Simulation summary

Task: estimate the PET-OMat-S (machine-learned potential) result for ordered Cd0.875Hg0.125Se in P3m1, trigonal.
Answer: lowest zone-center optical phonon frequency (negative if imaginary) 16.33 cm^-1

Task: estimate the DFT-PBE result for CuZnS2 in P-4m2 (-1% biaxial strain in the (110) plane).
Answer: lattice parameter along the a axis 3.743 Å, c 5.388 Å, ρ 4.249 g/cm³, average nearest-neighbor distance 2.293 Å, shortest bond length from Cu to its first coordination sphere 2.279 Å and maximum first-shell bond length around copper 2.279 Å

Q: What does PET-OMat-S (machine-learned potential) give for TiWO5 in Pmn2_1, orthorhombic (remark: without LO-TO splitting)?
A: The maximum zone-center phonon frequency (no LO-TO splitting) is 944 cm^-1.

Q: What does DFT (LDA) give for TiNbCo4 in F-43m (+3.6% biaxial strain in the (111) plane)?
A: The density of states N(E) averaged over approximately EF ± 0.2 eV is 1.672 states/eV per atom and the maximum local spin moment is 0.008 μ_B.

Task: estimate the DFT (r2SCAN) result for GaAlBN3 in P3m1, trigonal (under 9 GPa).
Answer: cell volume per atom 8.9 Å³/atom

Task: estimate the MACE-MPA-0 (machine-learned potential) result for IrO2 in Pa-3.
Answer: E_f -0.85 eV/atom
When IrO2 (tetragonal, P42/mnm) is measured, the formation enthalpy is -242 kJ/mol.

Task: estimate the rev-vdW-DF2 result for hafnium disilicide (HfSi2) in Fm-3m, cubic.
Answer: density of states N(E) averaged over approximately EF ± 0.2 eV 0.766 states/eV per atom, average band velocity magnitude at EF 4.316 10⁵ m/s and energy relative to the Cmcm phase 816.7 meV/atom

Q: What does revPBE give for rock salt titanium nitride (biaxially strained by -3% in the (001) plane)?
A: The density of states N(E) averaged over approximately EF ± 0.2 eV is 0.407 states/eV per atom, the average band velocity magnitude at EF is 7.196 10⁵ m/s, the strain energy per atom is 38.04 meV/atom and the direction-averaged in-plane stress σip (positive for tension) is -22.35 GPa.

Task: estimate the hybrid DFT (HSE06) result for a sheet of Ta2NiS5.
Answer: electron affinity (EA) 5.45 eV

Task: estimate the rev-vdW-DF2 result for InSbTe3 in R3m, rhombohedral (remark: doubtful: it includes the strain energy of another functional's geometry).
Answer: E_f -0.17 eV/atom

Task: estimate the DFT-PBE result for CdC6 in P6/mmm (at 1.5 GPa).
Answer: cell volume per atom 15.4 Å³/atom

Task: estimate the SevenNet-0 (machine-learned potential) result for ScPb2NbO6 in Pmm2, orthorhombic (+3% shear deformation between [010] and [001]) (remark: doubtful: the cells may differ in a second way, such as a distortion that only some of them made, so their differences needn't come from the stated change).
Answer: strain energy per atom 1.578 meV/atom and tangential stress 1.176 GPa

Task: estimate the GW (G0W0 from PBE) result for ordered Ga0.5Al0.5BN2 in Amm2, orthorhombic (uniaxial [100] strain of +1%).
Answer: calculated electronic band gap 4.50 eV

Task: estimate the DFT-PBE result for Zr2TiN3 in C2/m, monoclinic.
Answer: E_f -1.71 eV/atom

Q: What does DFT (LDA) give for ordered Ge0.9Si0.1 in I-4m2, tetragonal?
A: The cell volume per atom is 21.9 Å³/atom.

Task: estimate the DFT-PBEsol result for Li5SbO5 in C2/m.
Answer: E_f -1.92 eV/atom

Q: What does DFT-PBEsol give for Y2Sc2InN5 in I4mm, tetragonal (biaxially strained by -2% in the (001) plane)?
A: The strain energy per atom is 11.25 meV/atom and the direction-averaged in-plane stress σip (positive for tension) is -6.983 GPa.

Task: estimate the DFT-PBE result for ordered MgS0.5Se0.5 in R3m, rhombohedral.
Answer: ρ 2.660 g/cm³, average nearest-neighbor distance 2.505 Å, lattice parameter along the a axis 4.128 Å, c 40.52 Å and mean bond length between the Mg site and its 4 nearest neighbours 2.530 Å

Task: estimate the DFT (r2SCAN) result for YScInN3 in P3m1, trigonal.
Answer: E_f -1.33 eV/atom

Task: estimate the PET-OMat-S (machine-learned potential) result for Heusler TiFe2Sn (under biaxial strain of -2.4% in the (001) plane, other dimensions fixed).
Answer: lowest zone-center optical phonon frequency (negative if imaginary) 233.8 cm^-1

Task: estimate the DFT-PBEsol result for ordered Zr0.5Ti0.5O2 in C2/m, monoclinic (biaxially strained by -1% in the (001) plane) (remark: doubtful).
Answer: reciprocal of the direction-averaged inverse hole effective mass 2.015 mₑ

Q: What does SevenNet-0 (machine-learned potential) give for Li4Co3OF8 in Cm, monoclinic (biaxially strained by -1% in the (100) plane)?
A: The strain energy per atom is 0.703 meV/atom and the direction-averaged in-plane stress σip (positive for tension) is -1.151 GPa.

Task: estimate the PET-OMat-S (machine-learned potential) result for RhCuAl in P3m1.
Answer: E_f -0.29 eV/atom

Q: What does modified Tersoff (force field) give for 4H-silicon (biaxially strained by +1% in the (11-20) plane)?
A: The cell volume per atom is 20.3 Å³/atom.
Experiment gives unstrained Si (Fd-3m) a volume of 20.02 Å³/atom (298 K, diffraction).